| Crystal | Space group | Case | Functional | Remark | Highest phonon wavenumber at q = 0 (without LO–TO splitting) [cm^-1] | experimental value |
|---|---|---|---|---|---|---|
| C40 chromium disilicide | #180 | -0.5% uniaxial strain along [0001] | SevenNet-l3i5 (machine-learned potential) | without LO-TO splitting | 394 | unstrained CrSi2 (P6422): highest zone-centre phonon = 456 cm⁻¹ (single crystal, 295 K, circularly polarised Raman) |
| SnSc2Se | #63 | - | PET-MAD-S 1.6 (machine-learned potential) | without LO-TO splitting | 260 | - |
| C32H16O6 | P21/c | - | PET-OMAD-S+D3(BJ) (machine-learned potential) | without LO-TO splitting | 3122 | - |
| CdBi2 | P-3m1 | - | r2SCAN | without LO-TO splitting | 91 | - |
| SnTi2Sr2O8 | #12 | - | LC-ωPBE | without LO-TO splitting | 710 | - |
| Mo8Al | #139 | - | PBEsol | without LO-TO splitting | 320 | - |
| Au4CoY5 | #123 | - | PET-OMat-S (machine-learned potential) | without LO-TO splitting | 181 | - |
| AlInMgTe4 | #82 | - | PET-OMAD-S (machine-learned potential) | without LO-TO splitting | 319 | - |
| Al2Cu2PtRh | #42 | - | PET-OMAD-S (machine-learned potential) | without LO-TO splitting | 384 | - |
| Ca3GeSe4 | #123 | - | PBEsol | without LO-TO splitting | 212 | - |
| Pd2Ni3Co3 | #47 | - | EAM (force field) | without LO-TO splitting | 279 | - |
| AlZn2Ba4 | #166 | - | HSE06 | without LO-TO splitting | 157 | - |
| Zn4Mg2S5Te | #143 | - | PET-OMAD-S (machine-learned potential) | without LO-TO splitting | 350 | - |
| LuHfZr2N4 | P2/m | - | SevenNet-l3i5 (machine-learned potential) | without LO-TO splitting | 498 | - |
| IrNbSr2O6 | #225 | - | r2SCAN | without LO-TO splitting | 848 | - |
| NiPdSn8 | C222 | - | PET-OMat-S (machine-learned potential) | without LO-TO splitting | 169 | - |
| RhTiP | #62 | - | PET-OMat-S (machine-learned potential) | without LO-TO splitting | 407 | - |
| C4H21NO6 | #11 | at 0.5 GPa | rVV10 | without LO-TO splitting | 3299 | - |
| Pt2Ni3Co5 | #38 | - | EAM (force field) | without LO-TO splitting | 304 | - |
| Cd6BeTe7 | #146 | - | PBEsol | without LO-TO splitting | 419 | - |
| MgCu2Au | #119 | - | EAM (force field) | without LO-TO splitting | 335 | - |
| Hg3Zn2S5 | R3m | - | Stillinger-Weber (force field) | without LO-TO splitting | 447 | - |
| Ba2ScBiNb2O9 | Cmmm | - | MACE-MPA-0 (machine-learned potential) | without LO-TO splitting | 605 | - |
| Ni8Co4Fe | #12 | - | MEAM (force field) | without LO-TO splitting | 311 | - |
| SiO2 | Ia-3d | +1.5% biaxial strain in the (111) plane, other dimensions held | r2SCAN | without LO-TO splitting | 1195 | unstrained SiO2 (P42/mnm): highest zone-centre phonon = 966.2 cm⁻¹ (Raman) |
| ordered Sn0.1Ge0.3Si0.6 | #44 | - | MACE-MPA-0 (machine-learned potential) | without LO-TO splitting | 398 | - |
| GaCaP2O8 | #12 | - | MACE-MPA-0 (machine-learned potential) | without LO-TO splitting | 956 | - |
| Mo7Ni | #123 | - | EAM (force field) | without LO-TO splitting | 284 | - |
| Al7P4As3 | R3m | - | GFN1-xTB (tight binding) | without LO-TO splitting | 431 | - |
| Cu5La | #216 | - | PET-MAD-S 1.6 (machine-learned potential) | without LO-TO splitting | 261 | - |
| Nb2LaSi2C | #123 | - | MACE-MPA-0 (machine-learned potential) | without LO-TO splitting | 459 | - |
| CS2 (carbon bisulfide) | #136 | at 1.5 GPa | r2SCAN+rVV10 | without LO-TO splitting | 1537 | CS2 (Cmce) at ambient pressure: highest zone-centre phonon = 1530 cm⁻¹ (ATR infrared) |